Within PET-OMAD-S (machine-learned potential), Ag2H2F5 (Immm, orthorhombic) is found to have a volume of 13 Å³/atom. Pd5O8 (F-43m, cubic) was studied in DFT-PBEsol, where its volume equals 13 Å³/atom. Experimentally, YNiGa2 (Cmcm) has a volume of 17.18 Å³/atom (diffraction). Within DFT (r2SCAN), YNiGa2 (Cmcm, orthorhombic) is found to have a volume of 17 Å³/atom. Al3In2P3Sb2 (Imm2, orthorhombic) was studied in PET-OMat-S (machine-learned potential), where its volume equals 26 Å³/atom. Sn2Cd2PbSeTe4 (Cmmm, orthorhombic) was studied in DFT-PBEsol, where its volume equals 29 Å³/atom. GaIn5P3Sb3 (Pmm2, orthorhombic) was studied in PET-MAD-S 1.6 (machine-learned potential), where its volume equals 29 Å³/atom. Within SevenNet-0 (machine-learned potential), TiMnFeCo (F-43m, cubic) is found to have a volume of 12 Å³/atom. vacancy-ordered double perovskite rubidium hexabromostannate was studied in r2SCAN+D3(BJ)-ATM, where its volume equals 34 Å³/atom. CsHg2InSe4 (I222) was studied in hybrid DFT (HSE06), where its volume equals 36 Å³/atom. Within r2SCAN+SOC, Ta3V3Si2 (R32, rhombohedral) is found to have a volume of 15 Å³/atom. FeBi2HfO6 (P21/c, monoclinic) was studied in hybrid DFT (HSE06), where its volume equals 13 Å³/atom. In experiments on PbO2 (P42/mnm), the volume is 13.88 Å³/atom (diffraction). β-PbO2 (P42/mnm) was studied in optB88-vdW, where its volume equals 15 Å³/atom.